[HSE] Pd3RuO8 in R-3m: calculated band gap = 1.07 eV
[HSE] Cu2ZnSnSe2S2 in Fmm2, no. 42: calculated band gap = 0.84 eV
[vdW-DF-cx] Li3BC2 in Cm, no. 8: calculated band gap = 0.00 eV
[r²SCAN] CsHgZnF6 in P42/mmc: calculated band gap = 0.00 eV
[HSE] Ba2ZnTeO6 in R-3m, no. 166: calculated band gap = 3.93 eV; vs observed: band gap 3.52 eV (12-layer polytype, powder, UV-visible absorption)
[HSE] CsLa(SeO3)I2 in P21/m: calculated band gap = 4.95 eV
[r²SCAN] Fe6As4O15 in P-1, no. 2: calculated band gap = 1.22 eV
[r²SCAN] Sc4SiN3 in P63/mmc, no. 194: calculated band gap = 0.00 eV
[HSE] Ga3Rh5O12 in R3, no. 146: calculated band gap = 3.10 eV
[HSE] BiSnSbO6 in P312: calculated band gap = 3.45 eV; vs observed: BiSnSbO6 (cubic pyrochlore, Fd-3m): band gap 2.83 eV (powder, UV-vis diffuse reflectance)
[r²SCANh] Hg2WO4 in C2/c, no. 15: calculated band gap = 2.81 eV
[r²SCAN] low-temperature monoclinic BaBiO3 in P21/c, no. 14: calculated band gap = 0.31 eV